First-principles data

zinc-blende ZnO, at p = 12 GPa
functional: PBEsol
harmonic mean of the directional hole effective masses: 0.392 m0
Voigt–Reuss–Hill shear modulus: 27.43 GPa
aggregate Young's modulus Y (VRH): 78.68 GPa
C11: 213.6 GPa
C12: 191.3 GPa
experiment: ZnO (P63mc) at ambient pressure: shear modulus 45.5 GPa (298 K, isotropic average from single-crystal elastic constants); ZnO (hexagonal, P63mc) at ambient pressure: Young's modulus 122 GPa (293 K, polycrystal average from single-crystal data); ZnO (wurtzite, P63mc) at ambient pressure: hole mass 0.59 m_e (single value)

zinc telluride
functional: PBEsol
harmonic mean of the directional hole effective masses: 0.184 m0
Voigt–Reuss–Hill shear modulus: 24.15 GPa
aggregate Young's modulus Y (VRH): 62.75 GPa
C11: 72.94 GPa
C12: 41.61 GPa
experiment: hole mass 0.6 m_e (zinc blende, single value), shear modulus 23 GPa (polycrystal, 298 K), Young's modulus 61.1 GPa, C11 71.34 GPa (cubic, single crystal, 298 K, constant E), C12 40.8 GPa (zincblende, 298 K)

NaInO2 (space group R-3m)
functional: LDA
remark: doubtful
harmonic mean of the directional hole effective masses: 1.310 m0

BGaP2 (space group P3m1), (0001) in-plane biaxial strain of +3.6%, no out-of-plane cell relaxation
functional: PBEsol
harmonic mean of the directional hole effective masses: 0.304 m0
strain-induced change in total energy: 31.07 meV atom⁻¹
mean in-plane stress σ_∥ (positive = tensile): 8.279 GPa

Na3As-type trisodium antimonide, -2% isotropic strain within the (0001) plane
functional: PBEsol
harmonic mean of the directional hole effective masses: 0.201 m0
strain-induced change in total energy: 5.899 meV atom⁻¹
mean in-plane stress σ_∥ (positive = tensile): -1.305 GPa

ordered GeS0.5Te0.5 (space group R3m), -0.5% isotropic strain within the (0001) plane
functional: LDA
harmonic mean of the directional hole effective masses: 0.226 m0

rutile germanium(IV) oxide (space group P4_2/mnm)
functional: PBEsol
harmonic mean of the directional hole effective masses: 1.262 m0
Voigt–Reuss–Hill shear modulus: 132.6 GPa
aggregate Young's modulus Y (VRH): 333.7 GPa
C11: 293.3 GPa
C12: 172.0 GPa
C13: 166.8 GPa
experiment: shear modulus 150 GPa (tetragonal), Young's modulus 378 GPa (tetragonal, isotropic average), C11 337.2 GPa (single crystal, ultrasonics), C12 188.2 GPa (rutile structure, 298 K), C13 187.4 GPa (single crystal, ultrasonics)

AlB2N3 (space group I-4m2), -1.6% biaxial strain in the (001) plane
functional: PBEsol
remark: doubtful
harmonic mean of the directional hole effective masses: 0.774 m0

ZnCO3 (space group R-3c), on the lattice of CdCO3
functional: r2SCAN
harmonic mean of the directional hole effective masses: 2.185 m0

TiSiO4 (space group F-43m)
functional: PBEsol
remark: doubtful
harmonic mean of the directional hole effective masses: 1.633 m0

rutile magnesium difluoride, at p = 4 GPa
functional: PBE+D3(BJ)
harmonic mean of the directional hole effective masses: 2.897 m0

antifluorite disodium selenide (space group Fm-3m), at p = 2 GPa
functional: PBEsol
remark: doubtful
harmonic mean of the directional hole effective masses: 0.727 m0